Computed values

europium thioaluminate (space group Fddd, #70) by r2SCAN -> formation energy -1.67 eV per atom
Li<sub>2</sub>Rb<sub>2</sub>GeO<sub>4</sub> (space group P-1, #2) by r2SCAN+rVV10 -> volume 14.7 Å³ per atom
ordered Mg<sub>0.25</sub>Cd<sub>0.25</sub>Zn<sub>0.5</sub>Se (space group I-42m, #121) by r2SCAN+rVV10 -> density 4.90 g/cm³, energy above competing phases 22 meV/atom, cohesive energy 3.11 eV/atom
InGeSe (space group R-3m), scheme: MBD-FI, parts: layers by HSE06 without dispersion (on r2SCAN+rVV10's structures) -> exfoliation energy in HSE06 without a dispersion term -1.1 meV/Å²
AlF3 (space group Pm-3m), (100) surface by r2SCAN (remark: may be polar) -> surface energy 2.87 J/m²
GaFeY<sub>2</sub>O<sub>6</sub> (space group P2<sub>1</sub>/c, #14) by r2SCAN+U -> shear modulus 93 GPa, Young's modulus 240 GPa
TiMnMgO<sub>4</sub> (space group P4<sub>3</sub>22, #95) by Meep, on r2SCAN+U with the gap of HSE06 -> wire-grid extinction ratio at 365 nm 4.4 dB, wire-grid transmittance at 365 nm 85 %
YLa<sub>2</sub>Sb<sub>2</sub> (space group Pnma, #62) by PBEsol -> theoretical band gap 0.00 eV
ReTb<sub>3</sub>B<sub>7</sub> (space group Cmcm, #63) by anisotropic Eliashberg theory in r2SCAN -> superconducting temperature by anisotropic Eliashberg theory in r2SCAN 3.5 K
WTa(010) (space group Cmmm, #65) by r2SCAN+rVV10 -> surface energy 3.29 J/m²
SrMo5O8 (space group P21/c) by HSE06 -> volume 11.5 Å³ per atom
GeSb<sub>4</sub>S<sub>4</sub> (space group P-3m1, #164), gap: HSE06, wavelength: 193, period: 100, width: 30, height: 150 by r2SCAN+rVV10, with independent particles -> film's refractive index n at 193 nm 0.89, film's extinction coefficient k at 193 nm 1.77
ordered Mg<sub>0.5</sub>Hg<sub>0.5</sub>Te (space group I-42d, #122), temperature: 300 by Boltzmann equation in r2SCAN+rVV10 -> mean lattice thermal conductivity in r2SCAN with dispersion forces at 300 K 0.699 W/(m K), lattice thermal conductivity in its worst direction at 300 K by the Boltzmann equation in r2SCAN 0.70 W/(m K), ratio of the best direction's lattice thermal conductivity to the worst's at 300 K by the Boltzmann equation in r2SCAN 1.02, mean width of the phonons, as a share of their frequency, at 300 K by the Boltzmann equation in r2SCAN 4.98 %, share of the lattice thermal conductivity that is tunnelling between modes at 300 K by the Boltzmann equation in r2SCAN 12.36 %
Ru<sub>2</sub>SrO<sub>6</sub>(0001) (space group P-31m, #162) by r2SCAN -> ionization potential 3.52 eV
GaFeMgO<sub>4</sub> (space group P4<sub>1</sub>22, #91) by HSE06, on the structure from r2SCAN+U, of the electrons alone, at long wavelengths -> refractive index in HSE06 1.996, birefringence in HSE06 0.010
TiNi<sub>2</sub>Si (space group P6<sub>3</sub>/mmc, #194) by r2SCAN -> net magnetic moment 0.00 μB per atom
barium metaniobate (space group Pbam, #55) by r2SCAN -> lattice thermal conductivity along a at 300 K by the Boltzmann equation in r2SCAN 2.32 W/(m K), lattice thermal conductivity along b at 300 K by the Boltzmann equation in r2SCAN 2.04 W/(m K), lattice thermal conductivity along c at 300 K by the Boltzmann equation in r2SCAN 7.36 W/(m K), free path beyond which half of the heat is carried at 300 K by the Boltzmann equation in r2SCAN 6.4 nm, mean lattice thermal conductivity with one isotope of each element at 300 K by the Boltzmann equation in r2SCAN 3.92 W/(m K), share of the heat-carrying phonons' scattering that is by four-phonon collisions at 300 K by the Boltzmann equation in r2SCAN 8.1 %
D022 titanium trialuminide (space group I4/mmm, #139) by r2SCAN -> net magnetic moment 0.00 μB per atom
Sn<sub>3</sub>Ga<sub>4</sub>Sr<sub>11</sub> (space group Fm-3m, #225) by PBEsol -> bulk modulus 30 GPa
Be<sub>4</sub>Ru(112) (space group Cmcm, #63) by r2SCAN -> surface energy 2.36 J/m²
Pt<sub>6</sub>HfSc (space group P6<sub>3</sub>/mmc, #194) by r2SCAN -> formation energy -1.12 eV per atom
CoSb2-type iridium dinitride by HSE06, on the structure from r2SCAN -> electronic permittivity in HSE06 13.54
CuGaF6 (space group R-3) by Boltzmann equation in r2SCAN+U -> share of the lattice thermal conductivity that is tunnelling between modes at 300 K by the Boltzmann equation in r2SCAN+U 2.53 %, mean width of the phonons, as a share of their frequency, at 300 K by the Boltzmann equation in r2SCAN+U 1.65 %
Al<sub>4</sub>As<sub>2</sub>O<sub>9</sub> (space group Pbam, #55) by r2SCAN -> density 3.95 g/cm³, energy above competing phases -3 meV/atom, cohesive energy 5.68 eV/atom
PtCa<sub>2</sub>O<sub>4</sub> (space group Pbam, #55) by HSE06 -> volume 12.5 Å³ per atom
ordered AgIn<sub>0.5</sub>Ga<sub>0.5</sub>S<sub>2</sub> (space group I-4, #82) by r2SCAN+rVV10 -> shear modulus 16 GPa, Young's modulus 43 GPa
Pd<sub>6</sub>Co<sub>7</sub> (space group R-3m, #166) by r2SCAN -> net magnetic moment 1.20 μB per atom
Cu2GeTe2Se (space group Cmc21) by HSE06+D3 -> theoretical least direct gap 0.81 eV, density 6.16 g/cm³, energy above competing phases 33 meV/atom
Ti<sub>8</sub>CN<sub>3</sub> (space group C2/m, #12) by r2SCAN -> volume 12.6 Å³ per atom
Sn<sub>4</sub>In<sub>2</sub>NiY<sub>2</sub> (space group Cmmm, #65) by r2SCAN -> shear modulus 41 GPa, Young's modulus 103 GPa
AlHf<sub>3</sub>C<sub>4</sub> (space group Pm-3m, #221) by r2SCAN, from the optical spectrum -> plasma energy of the free electrons 4.63 eV
tetraindium tritelluride (space group Pnnm, #58) by HSEsol -> formation energy -0.35 eV per atom [lab value: formation enthalpy -235.5 kJ/mol (powder, 298.15 K, bomb calorimetry of the reaction with Te to InTe)]